Calculated properties

r2SCAN+rVV10 run on Ca2Pd2Sn (C2/c) finished: mass density = 6.08 g cm⁻³, energy relative to the most stable decomposition products = -7 meV/atom, cohesive energy per atom = 4.17 eV atom⁻¹, DOS at the Fermi level = 0.63 per eV per atom
r2SCAN+rVV10 run on tetragonal CeScSi (I4/mmm, no. 139) finished: largest atom-resolved magnetic moment = 1.19 Bohr magnetons, saturation magnetisation μ_0M_s = 0.33 T, Fermi-level spin polarization magnitude = 84 %, lowest energy among non-FM spin configurations, referenced to FM = 66 meV per magnetic atom; vs experiment: CeScSi (P-1): ordered moment 1.51 μB (for Ce, 1.5 K, neutron powder diffraction)
r2SCAN+rVV10 run on orthorhombic Y2MnS4 (Cmc21, no. 36) finished: net magnetic moment μ = 0.00 Bohr magnetons per atom
r2SCANh run on monoclinic ordered In0.5GaAl0.5O3 (C2/c, no. 15) finished: calculated minimum direct energy gap = 3.75 eV, calculated Eg^SOC = 3.71 eV, mass density = 5.74 g cm⁻³, energy relative to the most stable decomposition products = 40 meV/atom
r2SCAN+rVV10 run on orthorhombic Ba3Sb4(110) (Fdd2, no. 43) finished: E_surf = 0.53 J/m²
DFT-r2SCAN run on Ca3VN3 (Cmcm) finished: ΔEf = -1.27 eV atom⁻¹
r2SCAN+rVV10 run on Mg4ZnSe5 (P3m1) finished: K0 = 53 GPa
DFT-r2SCAN run on orthorhombic Sc4O(041) (Cmce, no. 64) (remark: on (041), next to Sc) finished: DFT-r2SCAN energy of side-by-side H2 dissociation products = -2.47 eV
the Wannier-Mott model (on r2SCAN's masses and permittivity) run on rhombohedral CdIn4P4Se (R3m, no. 160) (remark: by the Wannier-Mott model) finished: calculated exciton binding energy included in the optical gap = 0.01 eV
DFT-r2SCAN run on Zr3Zn (I4/mmm) finished: rigidity modulus = 39 GPa, elastic modulus = 103 GPa
r2SCAN+U with 0 eV on V run on monoclinic AlV3O9(100) (C2/c, no. 15), on: cation, u: V 0 (remark: with the H2O split) finished: energy change upon H2O adsorption on a metal or metalloid ion = -1.49 eV, adsorption energy difference (H2O minus NH3) at a metal or metalloid cation site = 0.24 eV
DFT-r2SCAN run on Sc3Te2S2 (C2/m) finished: surface energy of the most stable facet and termination = 0.32 J/m², electron work function for the energetically most favorable surface orientation and termination = 4.43 eV
DFT-r2SCAN run on Zr2TiSnO8 (P2), (10-1) surface finished: E_surf = 1.85 J/m²
DFT-r2SCAN run on triclinic ordered Hg0.0625Cd0.4375Zn0.5Se0.5S0.5 (P1, no. 1) finished: ΔEf = -0.76 eV atom⁻¹
r2SCAN+rVV10 run on monoclinic La2(CN2)3 (C2/c, no. 15) finished: mass density = 4.34 g cm⁻³, energy relative to the most stable decomposition products = 12 meV/atom, cohesive energy per atom = 6.43 eV atom⁻¹
DFT-r2SCAN run on orthorhombic Ti3Mo2Si3 (Amm2, no. 38) finished: ΔEf = -0.62 eV atom⁻¹